Within GFN1-xTB (tight binding), hcp copper is found to have a cell volume per atom of 14.0 A^3/atom. Experiment gives Cu (Fm-3m) a volume of 11.81 Å³/atom (diffraction).

Within PBE, CoAl (space group R-3m) (no spin) is found to have a cell volume per atom of 12.2 A^3/atom.